- rhombohedral perovskite BaCeO3: HSE06+D3 magnetic moment 0.00 μB/atom
- BaLa2PtO5 [P4/mbm]: DFT (r2SCAN) Wulff shape elongation 1, particle flatness (Wulff model) 1.05, mean surface energy of the equilibrium morphology 1.22 J/m2, formation energy ΔEf for a 5 nm crystallite -2.748 eV/atom
- MgIn2SiN4 [I-42m]: the study of doping limits (r²SCAN, against HSE06's band edges) n-type doping limit below the CBM -0.64 eV, p-type pinning level E_pin − E_VBM 1.31 eV, higher of the two doping limits, each measured into the gap from its band edge 1.31 eV
- Ba3Lu4O9 [R32], (01-12) surface: r²SCAN+rVV10 surface formation energy 1.13 J/m2
- NaNdO2 [I41/amd]: DFT (r2SCAN) (remark: 4f moments left out) magnetic moment 0.00 μB/atom
- Nb5Mo5Si6 [Cm]: DFT (r2SCAN) ΔEf -0.57 eV/atom
- AlTa2O6 (110) [P4_2/mnm]: r²SCAN+rVV10 surface formation energy 1.15 J/m2
- Ho3ScO6 [R-3]: DFT (r2SCAN) Wulff shape elongation 1, particle flatness (Wulff model) 1.06, area fraction of the dominant facet family in the Wulff shape 26 %, mean surface energy of the equilibrium morphology 1.47 J/m2, formation energy ΔEf for a 5 nm crystallite -3.767 eV/atom, Wulff crystal sphericity 0.935
- LaTaON2 [Fmmm]: hybrid DFT (HSE06) calculated band gap 1.65 eV [lab value: LaTaON2 (alloy, C2/m): band gap = 1.9 eV (optical measurement)]
- MgZnSn [P6_3mc]: DFT (r2SCAN) calculated density 5.47 g cm⁻³, energy relative to the most stable decomposition products 65 meV per atom, cohesive energy per atom 2.21 eV/atom, N(EF) 0.24 per eV per atom
- YNi4Pt [Cmmm], neutral Ni vacancy, Ni-rich: DFT (r2SCAN) ΔEf 1.03 eV
- InGa7As8 [F-43m], neutral Ga monovacancy (V_Ga), Ga-rich: DFT (r2SCAN) ΔEf 3.50 eV
- Hf4O [Cmce], (041) surface: DFT (r2SCAN) vacuum work function 3.90 eV
- UCo4B (11-21) [P6/mmm]: DFT (r2SCAN) surface formation energy 2.46 J/m2
- InGeSe3 [R-3]: DFT (r2SCAN) K0 23 GPa
- Ti2AlGe3 [Amm2]: DFT (r2SCAN) surface energy of the most stable facet and termination 1.32 J/m2
- Hf2GaSb3 [P-4m2]: DFT (r2SCAN) average volume per atom 22.1 A^3/atom
- Ta5Se2 [I4/mmm]: vdW-DF3-opt2 ΔEf -0.40 eV/atom
- Sr3CaSn4O12 [Pm]: hybrid DFT (HSE06) calculated minimum direct energy gap 3.81 eV, calculated band gap including spin-orbit coupling 3.74 eV, calculated density 6.20 g cm⁻³, energy relative to the most stable decomposition products 8 meV per atom
- Gd4Ni2Si2Bi [Pnma]: DFT (r2SCAN) calculated density 8.35 g cm⁻³, energy relative to the most stable decomposition products -34 meV per atom, cohesive energy per atom 4.94 eV/atom, N(EF) 0.48 per eV per atom
- Sr11Mg2Si10 [C2/m]: DFT (r2SCAN) average energy of a set of vacancies 1.12 eV
- Mg17InAl11 [Cm], (110) surface: DFT (r2SCAN) r2SCAN energy change on adsorption of NH3 without dissociation -0.89 eV
- RbGd2CuSe4 [Cmcm]: DFT (r2SCAN) largest atomic magnetic moment 6.98 μB, saturation magnetisation μ_0M_s 0.00 T, magnetic energy difference ΔE = E_other − EFM (lowest-energy other order) -4 meV per magnetic atom
- CaMg7Hg8O16 [C2/m]: r²SCANh calculated band gap 3.18 eV